Computed values

formula & symmetry & case & theory & V/N [Å^3/atom] & experimental value \\
\hline
WAg2Cu & I4/mmm & - & PBEsol & 15 & - \\
Mg3Be3S5Te & P3m1 & - & r2SCAN+SOC & 20 & - \\
Ge2SnS2Te & Cm & - & PBEsol & 23 & - \\
AlB2P2As & Imm2 & at 2.5 GPa & HSE06 & 15 & - \\
ZnCaGeS4 & I-4 & - & HSE06 & 22 & - \\
Nb4CuAgAl6 & C2/m & - & r2SCAN & 16 & - \\
PtRh2LuB & P4/mmm & - & rev-vdW-DF2 & 15 & - \\
ZnRuHf2 & P4/mmm & - & r2SCAN & 17 & - \\
MnTi7Ge4 & C2/m & - & r2SCAN & 15 & - \\
bcc Ta & - & uniaxially strained by -1.2% along [111] & HISS+SOC & 18 & unstrained Ta (Im-3m): volume = 18.06 Å³/atom (diffraction) \\
MgO & R3m & - & optB86b-vdW & 12 & MgO (Fm-3m): volume = 9.28 Å³/atom (77 K, diffraction) \\
BiZnBr & Cmcm & - & r2SCAN+D3(BJ)-ATM & 31 & - \\
InCu4Re & F-43m & - & HSE06 & 14 & - \\
LiCsS & R-3m & - & vdW-DF & 33 & - \\
Zr3N4 & R-3m & - & r2SCAN & 12 & Zr3N4 (I-43d): volume = 10.94 Å³/atom (diffraction) \\
HgRb4P2 & R-3m & - & HSE06 & 41 & - \\